Relaxed structures from a DFT study of interstitial Pt in Sb2S3 (Pnma)

They can include metastable forms and reference structures, such as a clean host or a free molecule. Learned potentials proposed many of the starting structures, and made any amorphous part.

A periodic cell (PtS36Sb24, charge +4), relaxed in r2SCAN+rVV10:
61
Lattice="0 0 -11.2231 0 -11.4668 0 -11.522 0 0" pbc="T T T"
Sb -9.564 -6.983 -10.558
Sb -5.685 -7.035 -10.389
Sb -1.928 -7.013 -10.372
S -9.621 -1.437 -10.114
S -5.468 -1.263 -10.146
S -2.198 -1.278 -10.135
Pt -3.825 -10.981 -9.7
S -9.583 -9.306 -9.574
S -5.636 -9.372 -9.323
S -1.999 -9.37 -9.322
S -7.616 -6.391 -8.768
S -0.014 -6.38 -8.758
Sb -3.843 -2.7 -8.787
Sb -11.511 -2.414 -8.735
Sb -7.725 -2.414 -8.721
S -3.814 -6.247 -8.636
S -3.843 -0.526 -7.425
S -7.636 -0.378 -7.337
S -0.053 -0.38 -7.333
Sb -11.445 -8.327 -7.111
Sb -7.686 -8.324 -7.101
Sb -3.8 -8.278 -7.135
S -9.595 -3.27 -6.912
S -5.765 -3.387 -6.605
S -1.914 -3.388 -6.6
S -5.785 -7.17 -5.884
S -1.806 -7.174 -5.881
S -9.559 -7.118 -5.949
Sb -9.605 -1.059 -5.673
Sb -5.839 -1.159 -5.511
Sb -1.842 -1.159 -5.512
Sb -3.839 -4.503 -4.918
Sb -7.667 -4.571 -4.766
Sb -0.003 -4.561 -4.77
S -11.457 -9.997 -4.578
S -7.739 -10.005 -4.579
S -3.851 -9.916 -4.649
S -11.477 -2.224 -3.931
S -7.722 -2.23 -3.933
S -3.844 -2.297 -3.846
Sb -5.797 -8.762 -3.519
Sb -1.879 -8.766 -3.513
Sb -9.595 -8.881 -3.246
S -9.599 -5.15 -3.062
S -5.794 -5.206 -3.136
S -1.871 -5.199 -3.137
S -5.801 -11.033 -2.059
S -1.854 -11.034 -2.065
S -9.587 -10.968 -1.778
Sb -5.737 -3.215 -1.564
Sb -1.917 -3.213 -1.564
Sb -9.589 -3.187 -1.398
S -3.82 -7.974 -1.238
S -7.613 -8.092 -0.969
S -0.035 -8.092 -0.979
Sb -3.825 -10.314 -0.916
S -3.824 -4.36 -0.351
S -7.628 -4.296 -0.247
S -0.021 -4.285 -0.23
Sb -7.729 -10.362 -0.025
Sb -11.451 -10.346 -0.012

A periodic cell (PtS36Sb24, charge +2), relaxed in r2SCAN+rVV10 with forces of up to 0.13 eV/Å left:
61
Lattice="0 0 -11.2231 0 -11.4668 0 -11.522 0 0" pbc="T T T"
Sb -5.867 -6.945 -10.706
Sb -1.85 -6.937 -10.69
Sb -9.618 -6.858 -10.451
S -6.076 -1.36 -10.28
S -1.6 -1.324 -10.261
S -9.603 -1.43 -10.194
Pt -3.837 -1.814 -9.761
S -5.778 -9.155 -9.608
S -1.947 -9.15 -9.603
S -9.613 -9.147 -9.511
Sb -7.734 -2.686 -9.055
Sb -11.47 -2.654 -9.03
S -3.872 -6.401 -8.755
S -7.669 -6.242 -8.79
S -0.041 -6.245 -8.784
Sb -3.815 -3.903 -8.159
S -3.822 -0.532 -7.734
S -11.436 -0.667 -7.366
S -7.723 -0.67 -7.408
Sb -7.665 -8.266 -7.269
Sb -0.01 -8.273 -7.262
Sb -3.833 -8.394 -7.007
S -5.772 -3.59 -6.624
S -1.861 -3.591 -6.604
S -9.57 -3.623 -6.428
S -9.6 -7.201 -5.989
S -5.745 -7.182 -5.928
S -1.915 -7.178 -5.923
Sb -5.691 -1.179 -5.941
Sb -1.898 -1.207 -5.836
Sb -9.56 -1.262 -5.564
S -7.705 -10.081 -4.666
S -0.059 -10.082 -4.668
S -3.878 -10.043 -4.656
Sb -11.417 -4.651 -4.707
Sb -7.751 -4.645 -4.688
Sb -3.823 -4.679 -4.341
S -0.078 -2.295 -3.952
S -7.571 -2.311 -3.941
S -3.813 -2.309 -3.726
Sb -9.638 -9.012 -3.438
Sb -5.824 -8.951 -3.378
Sb -1.927 -8.952 -3.371
S -9.595 -5.188 -2.984
S -1.912 -5.175 -2.773
S -5.708 -5.175 -2.746
S -5.781 -10.956 -1.833
S -1.935 -10.957 -1.827
S -9.625 -10.943 -1.836
Sb -5.847 -2.862 -1.635
Sb -1.802 -2.879 -1.64
Sb -9.593 -3.044 -1.442
S -7.706 -7.985 -1.101
S -3.861 -8.026 -1.127
S -0.021 -7.98 -1.092
S -11.465 -4.225 -0.305
S -7.708 -4.214 -0.318
S -3.825 -3.551 -0.176
Sb -7.692 -10.267 -0.069
Sb -3.866 -10.286 -0.078
Sb -0.04 -10.265 -0.068

A periodic cell (PtS36Sb24), relaxed in r2SCAN+rVV10:
61
Lattice="0 0 -11.2231 0 -11.4668 0 -11.522 0 0" pbc="T T T"
Sb -3.856 -10.398 -11.164
Sb -7.696 -10.239 -11.212
Sb -0.028 -10.232 -11.211
Sb -5.774 -6.745 -10.357
Sb -1.915 -6.748 -10.394
Sb -9.602 -6.87 -10.306
S -9.621 -1.461 -10.165
S -1.944 -1.451 -10.153
S -5.776 -1.458 -10.139
S -2.059 -9.087 -9.558
S -5.642 -9.093 -9.542
S -9.604 -9.158 -9.405
Sb -7.707 -2.59 -8.916
Sb -0.015 -2.573 -8.931
Sb -3.858 -2.528 -8.821
S -3.842 -6.129 -8.581
S -11.421 -6.208 -8.536
S -7.797 -6.208 -8.518
S -7.691 -0.553 -7.404
S 0 -0.552 -7.399
S -3.839 -0.503 -7.362
Sb -11.511 -8.275 -7.118
Sb -7.675 -8.285 -7.106
Sb -3.831 -8.209 -7.149
S -9.575 -3.488 -6.618
S -5.753 -3.44 -6.606
S -1.914 -3.442 -6.591
S -1.885 -7.169 -5.853
S -9.588 -7.27 -5.783
S -5.765 -7.175 -5.85
Sb -9.604 -1.17 -5.684
Sb -5.786 -1.171 -5.624
Sb -1.911 -1.163 -5.624
Sb -11.474 -4.563 -4.87
Sb -7.678 -4.572 -4.85
Sb -3.818 -4.546 -4.842
S -11.467 -10.159 -4.613
S -7.799 -10.17 -4.605
S -3.862 -10.073 -4.578
S -11.509 -2.3 -3.875
S -7.666 -2.3 -3.876
S -3.839 -2.269 -3.863
Sb -9.624 -9.021 -3.327
Sb -5.822 -9.048 -3.274
Sb -1.899 -9.046 -3.29
S -9.58 -5.2 -3.097
S -1.919 -5.163 -3.072
S -5.71 -5.177 -3.04
S -5.85 -11.065 -1.745
S -1.854 -11.052 -1.744
S -9.623 -10.965 -1.678
Sb -5.823 -3.057 -1.654
Sb -1.797 -3.058 -1.672
Sb -9.573 -3.174 -1.566
S -3.867 -8.434 -1.497
S -7.637 -7.985 -0.966
S -0.062 -7.969 -0.956
Pt -3.861 -6.302 -0.894
S -11.499 -4.263 -0.333
S -7.648 -4.262 -0.321
S -3.8 -4.056 -0.35

A periodic cell (PtS36Sb24, charge +1, atomic moments summing to 0.7 μB), relaxed in r2SCAN+rVV10:
61
Lattice="0 0 -11.2231 0 -11.4668 0 -11.522 0 0" pbc="T T T"
Sb -9.612 -6.907 -10.456
Sb -1.934 -6.788 -10.375
Sb -5.771 -6.803 -10.331
S -9.616 -1.442 -10.171
S -5.771 -1.438 -10.103
S -1.945 -1.437 -10.121
S -5.648 -9.135 -9.556
S -2.068 -9.117 -9.581
S -9.607 -9.155 -9.456
Sb -7.699 -2.582 -8.928
Sb -0.01 -2.566 -8.937
Sb -3.854 -2.527 -8.771
S -11.485 -6.221 -8.636
S -7.719 -6.223 -8.625
S -3.857 -6.146 -8.572
S -11.492 -0.57 -7.366
S -7.709 -0.576 -7.371
S -3.834 -0.505 -7.32
Sb -0.002 -8.293 -7.157
Sb -7.662 -8.307 -7.134
Sb -3.836 -8.243 -7.135
S -5.754 -3.455 -6.58
S -1.903 -3.453 -6.568
S -9.571 -3.542 -6.54
S -9.592 -7.202 -5.911
S -5.769 -7.184 -5.863
S -1.889 -7.177 -5.877
Sb -9.596 -1.185 -5.659
Sb -5.778 -1.194 -5.594
Sb -1.905 -1.183 -5.598
Sb -11.469 -4.564 -4.823
Sb -7.684 -4.573 -4.818
Sb -3.813 -4.555 -4.789
S -11.465 -10.115 -4.654
S -7.813 -10.131 -4.656
S -3.862 -10.054 -4.593
S -11.516 -2.314 -3.818
S -7.645 -2.32 -3.819
S -3.834 -2.269 -3.836
Sb -9.622 -8.985 -3.37
Sb -5.82 -9.021 -3.306
Sb -1.904 -9.007 -3.331
S -9.576 -5.211 -3.066
S -5.649 -5.198 -2.953
S -1.959 -5.183 -2.984
S -5.859 -11.051 -1.786
S -1.86 -11.024 -1.782
S -9.632 -10.927 -1.724
Sb -5.811 -3.035 -1.626
Sb -1.798 -3.039 -1.637
S -3.876 -8.393 -1.52
Sb -9.565 -3.175 -1.536
S -7.645 -7.968 -0.964
S -0.065 -7.954 -0.947
Pt -3.883 -6.236 -0.907
S -11.503 -4.253 -0.303
S -7.623 -4.256 -0.296
S -3.796 -4.019 -0.288
Sb -3.865 -10.399 -0.009
Sb -7.708 -10.255 -0.018
Sb -0.036 -10.246 -0.008

A periodic cell (PtS36Sb24, charge +3, atomic moments summing to 0.8 μB), relaxed in r2SCAN+rVV10 with forces of up to 0.16 eV/Å left:
61
Lattice="0 0 -11.2231 0 -11.4668 0 -11.522 0 0" pbc="T T T"
Sb -11.44 -10.293 -11.197
Sb -9.471 -6.952 -10.552
Sb -5.615 -7.049 -10.399
Sb -1.812 -6.937 -10.358
S -5.714 -1.459 -10.134
S -9.627 -1.447 -10.12
S -2.242 -1.289 -10.14
Pt -3.8 -10.974 -9.66
S -9.554 -9.279 -9.573
S -5.608 -9.373 -9.334
S -1.861 -9.231 -9.319
S -7.575 -6.398 -8.767
Sb -3.891 -2.708 -8.819
Sb -7.707 -2.524 -8.845
S -11.434 -6.28 -8.731
Sb -11.519 -2.43 -8.717
S -3.78 -6.234 -8.647
S -7.691 -0.479 -7.373
S -3.883 -0.547 -7.441
S -0.081 -0.382 -7.342
Sb -11.431 -8.276 -7.153
Sb -3.76 -8.27 -7.158
Sb -7.665 -8.336 -7.093
S -9.725 -3.322 -6.785
S -5.775 -3.408 -6.608
S -1.946 -3.393 -6.588
S -5.753 -7.181 -5.899
S -1.795 -7.16 -5.892
S -9.517 -7.115 -5.923
Sb -9.633 -1.091 -5.67
Sb -5.886 -1.164 -5.571
Sb -1.888 -1.162 -5.511
Sb -3.857 -4.52 -4.881
Sb -7.69 -4.563 -4.779
Sb -0.012 -4.529 -4.829
S -3.832 -9.924 -4.659
S -11.448 -9.993 -4.584
S -7.712 -10.014 -4.582
S -7.744 -2.225 -3.941
S -0.021 -2.225 -3.893
S -3.872 -2.298 -3.835
Sb -5.77 -8.775 -3.516
Sb -1.864 -8.786 -3.495
Sb -9.581 -8.887 -3.257
S -5.824 -5.202 -3.123
S -1.907 -5.2 -3.13
S -9.616 -5.137 -3.079
S -1.844 -11.021 -2.051
S -5.771 -11.018 -2.034
S -9.573 -10.958 -1.766
Sb -1.946 -3.21 -1.599
Sb -5.766 -3.209 -1.53
Sb -9.618 -3.177 -1.425
S -3.783 -7.958 -1.214
S -11.519 -8.062 -0.992
S -7.578 -8.09 -0.971
Sb -3.796 -10.301 -0.853
S -7.676 -4.32 -0.253
S -3.854 -4.349 -0.339
S -0.037 -4.267 -0.256
Sb -7.7 -10.364 -0.028

A periodic cell (PtS36Sb24, charge -2), relaxed in r2SCAN+rVV10 with forces of up to 0.18 eV/Å left:
61
Lattice="0 0 -11.2231 0 -11.4668 0 -11.522 0 0" pbc="T T T"
Sb -7.731 -10.579 -11.21
Sb -3.859 -10.171 -11.213
Sb -0.059 -10.156 -11.197
Sb -9.494 -6.926 -10.603
Sb -5.854 -6.935 -10.615
S -9.429 -1.188 -10.365
S -5.989 -1.189 -10.432
Sb -1.907 -6.511 -10.289
S -1.914 -1.377 -10.33
S -9.639 -9.109 -9.468
S -5.713 -9.118 -9.455
S -1.919 -9.051 -9.472
Sb -3.674 -2.81 -9.291
Sb -0.176 -2.824 -9.249
Sb -7.685 -2.459 -9.214
S -7.672 -6.248 -8.761
S -11.506 -6.217 -8.583
S -3.828 -6.216 -8.575
Pt -1.934 -4.502 -8.433
S -3.763 -0.682 -7.396
S -0.1 -0.703 -7.392
S -7.667 -0.566 -7.376
Sb -11.513 -8.341 -7.186
Sb -7.658 -8.278 -7.224
Sb -3.798 -8.34 -7.178
S -9.639 -3.558 -6.568
S -5.7 -3.565 -6.549
S -1.929 -3.551 -6.232
S -9.565 -7.207 -5.933
S -5.742 -7.2 -5.943
S -1.883 -7.245 -5.876
Sb -9.634 -1.25 -5.728
Sb -5.738 -1.241 -5.733
Sb -1.937 -1.101 -5.715
Sb -7.685 -4.596 -4.877
Sb -11.467 -4.636 -4.759
Sb -3.893 -4.639 -4.766
S -7.692 -10.052 -4.6
S -11.521 -10.018 -4.521
S -3.876 -9.997 -4.525
S -7.681 -2.317 -3.921
S -11.467 -2.363 -3.751
S -3.881 -2.382 -3.729
Sb -9.584 -8.934 -3.302
Sb -5.803 -8.908 -3.293
Sb -1.934 -8.89 -3.259
S -1.896 -5.274 -2.997
S -9.52 -5.216 -3.017
S -5.834 -5.212 -3.013
S -9.587 -10.949 -1.789
S -5.777 -10.916 -1.784
S -1.923 -10.898 -1.752
Sb -1.899 -3.113 -1.779
Sb -5.814 -3.082 -1.662
Sb -9.528 -3.094 -1.639
S -11.469 -7.983 -1.098
S -3.892 -7.98 -1.098
S -7.665 -7.906 -0.968
S -11.46 -4.206 -0.385
S -3.871 -4.192 -0.402
S -7.675 -4.242 -0.256

A periodic cell (PtS36Sb24, charge -1, atomic moments summing to 0.6 μB), relaxed in r2SCAN+rVV10 with forces of up to 0.13 eV/Å left:
61
Lattice="0 0 -11.2231 0 -11.4668 0 -11.522 0 0" pbc="T T T"
Sb -9.517 -6.91 -10.572
Sb -5.84 -6.915 -10.603
Sb -1.909 -6.779 -10.433
S -5.942 -1.229 -10.366
S -1.938 -1.382 -10.291
S -9.47 -1.232 -10.349
S -9.629 -9.119 -9.483
S -5.717 -9.118 -9.469
S -1.915 -9.137 -9.532
Sb -3.723 -2.766 -9.198
Sb -0.155 -2.77 -9.185
Sb -7.697 -2.462 -9.182
S -7.674 -6.237 -8.763
S -3.757 -6.228 -8.663
S -0.05 -6.224 -8.663
Pt -1.941 -4.484 -8.362
S -3.764 -0.68 -7.398
S -0.084 -0.688 -7.402
S -7.682 -0.558 -7.376
Sb -7.654 -8.28 -7.267
Sb -11.513 -8.301 -7.163
Sb -3.798 -8.308 -7.162
S -9.637 -3.561 -6.556
S -5.709 -3.556 -6.555
S -1.912 -3.532 -6.237
S -9.57 -7.188 -5.958
S -5.731 -7.179 -5.974
S -1.887 -7.204 -5.869
Sb -9.625 -1.251 -5.716
Sb -5.751 -1.244 -5.72
Sb -1.93 -1.088 -5.703
Sb -7.671 -4.581 -4.87
Sb -11.45 -4.633 -4.735
Sb -3.884 -4.629 -4.737
S -11.521 -10.003 -4.553
S -7.696 -10.033 -4.617
S -3.873 -9.993 -4.553
S -7.68 -2.306 -3.91
S -11.477 -2.356 -3.748
S -3.869 -2.357 -3.747
Sb -9.586 -8.914 -3.34
Sb -5.806 -8.896 -3.336
Sb -1.933 -8.89 -3.281
S -1.907 -5.262 -2.985
S -9.517 -5.218 -3.01
S -5.816 -5.211 -3.005
S -9.574 -10.919 -1.797
S -5.796 -10.897 -1.799
S -1.927 -10.915 -1.778
Sb -1.908 -3.115 -1.727
Sb -9.546 -3.102 -1.614
Sb -5.797 -3.097 -1.618
S -11.495 -7.996 -1.068
S -3.87 -7.988 -1.071
S -7.66 -7.943 -0.973
S -11.475 -4.205 -0.358
S -3.858 -4.195 -0.353
S -7.666 -4.254 -0.257
Sb -7.726 -10.446 -0.006
Sb -3.875 -10.224 -0.024
Sb -0.042 -10.224 -0.017

A periodic cell (PtS36Sb24, charge +3, atomic moments summing to 0.7 μB), relaxed in r2SCAN+rVV10 with forces of up to 0.16 eV/Å left:
61
Lattice="0 0 -11.2231 0 -11.4668 0 -11.522 0 0" pbc="T T T"
Sb -5.883 -6.933 -10.731
Sb -1.822 -6.92 -10.731
Sb -9.616 -6.849 -10.436
S -6.065 -1.368 -10.272
S -1.602 -1.342 -10.254
S -9.603 -1.426 -10.211
Pt -3.832 -1.863 -9.74
S -5.745 -9.134 -9.612
S -1.974 -9.121 -9.611
S -9.614 -9.15 -9.516
Sb -7.744 -2.694 -9.081
Sb -11.455 -2.668 -9.044
S -7.666 -6.247 -8.792
S -0.043 -6.247 -8.789
S -3.84 -6.266 -8.72
Sb -3.839 -3.895 -8.132
S -3.826 -0.526 -7.741
S -11.435 -0.677 -7.375
S -7.726 -0.68 -7.415
Sb -7.656 -8.273 -7.265
Sb -0.02 -8.279 -7.27
Sb -3.833 -8.376 -6.913
S -1.887 -3.602 -6.672
S -5.766 -3.597 -6.647
S -9.568 -3.639 -6.435
S -9.6 -7.221 -5.998
Sb -5.696 -1.168 -5.955
S -5.762 -7.159 -5.903
S -1.895 -7.17 -5.891
Sb -1.911 -1.201 -5.868
Sb -9.566 -1.274 -5.577
S -7.701 -10.094 -4.658
S -0.057 -10.103 -4.656
S -3.88 -10.019 -4.677
Sb -11.398 -4.673 -4.704
Sb -7.762 -4.663 -4.669
Sb -3.822 -4.696 -4.326
S -0.099 -2.315 -3.984
S -7.564 -2.328 -3.941
S -3.813 -2.322 -3.727
Sb -9.636 -9.017 -3.454
Sb -5.839 -8.945 -3.362
Sb -1.907 -8.95 -3.355
S -9.599 -5.211 -2.975
S -1.91 -5.182 -2.767
S -5.711 -5.179 -2.737
S -5.772 -10.952 -1.819
S -1.943 -10.96 -1.819
S -9.622 -10.926 -1.808
Sb -1.804 -2.88 -1.65
Sb -5.849 -2.857 -1.649
Sb -9.601 -3.037 -1.452
S -7.697 -7.977 -1.093
S -3.857 -8.03 -1.135
S -0.019 -7.976 -1.097
S -11.464 -4.226 -0.309
S -7.715 -4.204 -0.327
S -3.826 -3.573 -0.179
Sb -7.69 -10.261 -0.052
Sb -3.863 -10.269 -0.071
Sb -0.042 -10.259 -0.058

A periodic cell (PtS36Sb24, charge +2), relaxed in r2SCAN+rVV10 with forces of up to 0.19 eV/Å left:
61
Lattice="0 0 -11.2231 0 -11.4668 0 -11.522 0 0" pbc="T T T"
Sb -3.882 -10.354 -11.197
Sb -11.503 -10.28 -11.172
Sb -7.696 -10.22 -11.127
Sb -9.598 -6.899 -10.4
Sb -5.842 -6.846 -10.242
Sb -1.836 -6.81 -10.208
S -5.78 -1.485 -10.218
S -1.988 -1.512 -10.218
S -9.668 -1.432 -10.245
S -5.668 -9.168 -9.426
S -9.536 -9.144 -9.354
S -1.855 -9.105 -9.298
Sb -0.058 -2.584 -9.038
Sb -7.737 -2.54 -9.008
Sb -3.883 -2.531 -8.834
S -11.431 -6.214 -8.526
S -7.632 -6.226 -8.531
S -3.835 -6.201 -8.531
S -0.025 -0.567 -7.411
S -7.732 -0.525 -7.413
S -3.884 -0.522 -7.379
Sb -3.729 -8.314 -7.167
Sb -11.461 -8.314 -7.125
Sb -7.646 -8.317 -7.08
S -9.661 -3.434 -6.661
S -5.806 -3.42 -6.688
S -1.968 -3.423 -6.676
S -5.678 -7.265 -5.753
S -1.848 -7.251 -5.84
S -9.501 -7.199 -5.82
Sb -9.679 -1.129 -5.739
Sb -5.832 -1.186 -5.619
Sb -1.955 -1.189 -5.596
Sb -7.951 -4.566 -5.052
Sb -3.91 -4.533 -5.09
Sb -0.084 -4.622 -4.922
S -11.387 -10.064 -4.502
S -3.772 -10.047 -4.469
S -7.569 -9.909 -4.395
S -3.865 -2.322 -3.952
S -7.689 -2.367 -3.878
S -0.113 -2.36 -3.873
Sb -5.591 -8.785 -3.405
S -1.921 -5.312 -3.26
S -5.876 -5.086 -3.265
Sb -1.798 -8.982 -3.201
Sb -9.584 -8.864 -3.166
S -9.67 -5.207 -3.185
Pt -4.79 -6.643 -2.013
Sb -1.955 -3.355 -1.771
S -1.812 -11.012 -1.697
S -9.559 -10.901 -1.67
S -5.7 -10.736 -1.706
Sb -5.881 -3.112 -1.684
Sb -9.651 -3.181 -1.637
S -3.407 -8.079 -0.893
S -11.471 -7.968 -0.859
S -7.702 -7.942 -0.843
S -4.038 -4.756 -0.722
S -7.717 -4.272 -0.384
S -0.015 -4.321 -0.388

A periodic cell (PtS36Sb24, charge +2), relaxed in r2SCAN+rVV10 with forces of up to 0.12 eV/Å left:
61
Lattice="0 0 -11.2231 0 -11.4668 0 -11.522 0 0" pbc="T T T"
Sb -5.812 -6.942 -10.631
Sb -1.904 -6.929 -10.633
Sb -9.617 -6.898 -10.534
S -6.118 -1.357 -10.338
S -1.563 -1.32 -10.334
S -9.608 -1.466 -10.18
Pt -3.841 -1.675 -9.956
S -5.79 -9.194 -9.613
S -1.929 -9.176 -9.61
S -9.61 -9.15 -9.523
Sb -11.491 -2.652 -8.98
Sb -7.723 -2.693 -9
S -3.87 -6.337 -8.814
S -7.664 -6.241 -8.814
S -0.04 -6.247 -8.812
Sb -3.804 -3.476 -8.039
S -3.824 -0.813 -7.667
S -11.45 -0.627 -7.395
S -7.74 -0.634 -7.434
Sb -7.666 -8.238 -7.269
Sb 0 -8.246 -7.26
Sb -3.836 -8.284 -7.165
S -5.842 -3.544 -6.593
S -9.583 -3.598 -6.454
S -1.802 -3.544 -6.535
S -9.597 -7.164 -5.982
S -5.74 -7.152 -5.956
S -1.92 -7.147 -5.96
Sb -9.581 -1.211 -5.662
Sb -5.854 -1.198 -5.736
Sb -1.789 -1.201 -5.658
S -7.688 -10.08 -4.683
S -3.875 -10.06 -4.679
S -0.068 -10.08 -4.683
Sb -11.404 -4.637 -4.732
Sb -7.71 -4.636 -4.691
Sb -3.826 -4.664 -4.401
S -7.601 -2.253 -3.969
S -0.031 -2.253 -3.947
S -3.823 -2.278 -3.798
Sb -9.629 -9.036 -3.395
Sb -5.789 -8.948 -3.418
Sb -1.958 -8.947 -3.413
S -9.572 -5.131 -3.004
S -5.716 -5.14 -2.791
S -1.937 -5.147 -2.815
S -9.622 -11.006 -1.869
S -5.778 -10.953 -1.844
S -1.929 -10.951 -1.844
Sb -1.769 -2.875 -1.642
Sb -5.88 -2.839 -1.627
Sb -9.593 -3.031 -1.371
S -7.707 -7.994 -1.126
S -3.857 -8.027 -1.146
S -0.01 -7.982 -1.117
S -11.475 -4.243 -0.322
S -7.696 -4.225 -0.317
S -3.833 -3.494 -0.216
Sb -7.7 -10.252 -0.09
Sb -3.857 -10.289 -0.122
Sb -0.014 -10.253 -0.098

A periodic cell (PtS36Sb24, charge +1, atomic moments summing to 0.7 μB), relaxed in r2SCAN+rVV10 with forces of up to 0.25 eV/Å left:
61
Lattice="0 0 -11.2231 0 -11.4668 0 -11.522 0 0" pbc="T T T"
Sb -5.967 -6.899 -10.72
Sb -1.951 -6.937 -10.691
Sb -9.641 -6.865 -10.563
S -9.595 -1.358 -10.175
S -5.882 -1.338 -10.224
S -1.892 -1.48 -10.084
S -1.894 -9.169 -9.6
S -5.75 -9.125 -9.596
S -9.647 -9.127 -9.533
Sb -3.749 -2.796 -9.058
Sb -7.687 -2.499 -8.985
S -3.888 -6.413 -8.908
S -11.49 -6.192 -8.885
Sb -11.452 -2.524 -8.871
S -7.696 -6.242 -8.846
Pt -2.8 -4.833 -7.667
Sb -11.493 -8.162 -7.376
S -3.811 -0.726 -7.36
Sb -3.871 -8.363 -7.258
Sb -7.667 -8.263 -7.291
S -7.687 -0.56 -7.327
S -11.45 -0.492 -7.347
S -9.558 -3.512 -6.461
S -5.799 -3.51 -6.497
S -1.522 -3.395 -6.465
S -2.029 -6.838 -6.283
S -5.735 -7.169 -6.039
S -9.564 -7.143 -6.039
Sb -9.608 -1.196 -5.595
Sb -5.776 -1.216 -5.608
Sb -1.995 -1.085 -5.639
Sb -7.654 -4.55 -4.821
S -7.695 -10.011 -4.671
S -3.825 -9.956 -4.654
S -0.03 -9.937 -4.654
Sb -11.415 -4.638 -4.661
Sb -3.9 -4.566 -4.694
S -7.638 -2.307 -3.773
S -3.779 -2.255 -3.847
S -11.487 -2.354 -3.716
Sb -9.617 -8.905 -3.423
Sb -5.79 -8.899 -3.419
Sb -1.918 -8.928 -3.259
S -9.511 -5.232 -2.956
S -5.698 -5.192 -2.978
S -1.922 -5.237 -2.973
S -9.574 -10.936 -1.868
S -5.739 -10.936 -1.866
S -1.908 -10.966 -1.828
Sb -1.838 -3.16 -1.58
Sb -9.57 -3.135 -1.577
Sb -5.753 -3.096 -1.513
S -11.515 -8.055 -1.118
S -3.827 -8.056 -1.113
S -7.682 -8.042 -1.116
S -11.466 -4.224 -0.265
S -7.609 -4.237 -0.266
Sb -7.615 -10.36 -0.154
S -3.803 -4.222 -0.202
Sb -11.453 -10.296 -0.057
Sb -3.809 -10.293 -0.044

A periodic cell (PtS36Sb24), relaxed in r2SCAN+rVV10 with forces of up to 0.10 eV/Å left:
61
Lattice="0 0 -11.2231 0 -11.4668 0 -11.522 0 0" pbc="T T T"
Pt -4.755 -2.77 -10.886
Sb -9.61 -6.891 -10.486
Sb -5.763 -6.856 -10.522
Sb -1.925 -6.937 -10.437
S -9.669 -1.342 -10.225
S -6.028 -1.023 -10.117
S -1.818 -1.59 -10.045
S -9.613 -9.136 -9.465
S -5.766 -9.113 -9.533
S -1.906 -9.22 -9.434
Sb -7.701 -2.417 -9.036
Sb -11.382 -2.585 -8.901
S -7.662 -6.193 -8.753
S -11.513 -6.22 -8.703
S -3.82 -6.246 -8.73
Sb -3.581 -2.74 -8.568
S -11.47 -0.551 -7.358
S -3.84 -0.561 -7.4
S -7.726 -0.488 -7.357
Sb -11.485 -8.253 -7.225
Sb -3.806 -8.259 -7.188
Sb -7.642 -8.218 -7.225
S -9.527 -3.435 -6.552
S -5.746 -3.444 -6.618
S -1.824 -3.437 -6.589
S -1.898 -7.178 -5.928
S -9.558 -7.145 -5.941
S -5.724 -7.137 -5.932
Sb -5.729 -1.152 -5.691
Sb -9.609 -1.124 -5.645
Sb -1.846 -1.18 -5.541
Sb -7.704 -4.55 -4.935
Sb -11.464 -4.589 -4.839
Sb -3.789 -4.575 -4.781
S -7.695 -9.993 -4.576
S -3.861 -10.033 -4.579
S -0.024 -10.027 -4.578
S -7.71 -2.3 -3.851
S -3.821 -2.275 -3.872
S -0.01 -2.281 -3.916
Sb -1.937 -8.953 -3.289
Sb -9.627 -8.919 -3.294
Sb -5.778 -8.91 -3.322
S -9.601 -5.168 -3.118
S -5.701 -5.213 -3.077
S -1.832 -5.203 -3.119
Sb -6.007 -3.066 -1.902
S -1.923 -10.98 -1.765
S -9.601 -10.946 -1.805
S -5.768 -10.922 -1.78
Sb -9.699 -3.128 -1.591
Sb -1.854 -3.242 -1.442
S -7.678 -7.94 -1.074
S -11.505 -8.032 -1.039
S -3.821 -8.048 -0.997
S -3.527 -4.602 -0.351
S -7.771 -4.149 -0.415
S -11.424 -4.349 -0.266
Sb -7.652 -10.23 -0.064
Sb -11.492 -10.278 -0.029
Sb -3.825 -10.308 -0.007

A periodic cell (PtS36Sb24, charge -1, atomic moments summing to 0.5 μB), relaxed in r2SCAN+rVV10 with forces of up to 0.11 eV/Å left:
61
Lattice="0 0 -11.2231 0 -11.4668 0 -11.522 0 0" pbc="T T T"
Sb -9.662 -6.856 -10.477
Sb -5.838 -6.839 -10.496
Sb -1.967 -6.897 -10.433
S -9.602 -1.404 -10.223
S -5.739 -1.383 -10.215
S -1.919 -1.442 -10.205
S -9.597 -9.128 -9.571
S -5.841 -9.144 -9.576
S -1.975 -9.175 -9.518
Sb -7.671 -2.512 -9.009
S -7.731 -5.95 -8.898
Sb -11.509 -2.547 -8.945
Sb -3.833 -2.526 -8.949
S -3.895 -6.263 -8.71
S -0.024 -6.297 -8.734
S -11.474 -0.522 -7.444
S -7.628 -0.539 -7.4
S -3.827 -0.526 -7.413
Sb -0.047 -8.38 -7.153
Sb -3.853 -8.287 -7.117
Pt -6.809 -6.687 -6.94
Sb -8.212 -8.857 -6.783
S -9.549 -3.44 -6.681
S -1.869 -3.408 -6.722
S -5.732 -3.434 -6.623
S -1.905 -7.226 -5.978
S -9.866 -7.163 -5.846
Sb -9.534 -1.165 -5.668
Sb -1.876 -1.167 -5.71
Sb -5.704 -1.157 -5.576
S -5.199 -7.124 -5.409
Sb -7.591 -4.568 -5.095
Sb -11.459 -4.555 -4.863
Sb -3.786 -4.547 -4.864
S -0.048 -10.062 -4.586
S -3.868 -10.107 -4.537
S -7.757 -9.954 -4.515
S -11.498 -2.274 -3.925
S -7.646 -2.24 -3.923
S -3.794 -2.218 -3.903
Sb -1.973 -8.98 -3.318
Sb -9.758 -8.875 -3.192
Sb -5.708 -8.885 -3.176
S -9.591 -5.196 -3.158
S -5.707 -5.134 -3.179
S -1.867 -5.216 -3.118
S -5.805 -10.99 -1.783
S -1.935 -10.976 -1.782
S -9.657 -10.946 -1.806
Sb -9.578 -3.165 -1.695
Sb -5.722 -3.1 -1.702
Sb -1.881 -3.19 -1.598
S -7.714 -8.009 -1.106
S -3.863 -8.047 -1.092
S -0.062 -8.033 -1.076
S -3.821 -4.258 -0.375
S -7.627 -4.197 -0.429
S -11.473 -4.265 -0.345
Sb -0.069 -10.295 -0.067
Sb -3.959 -10.273 -0.01
Sb -7.731 -10.234 -0.01
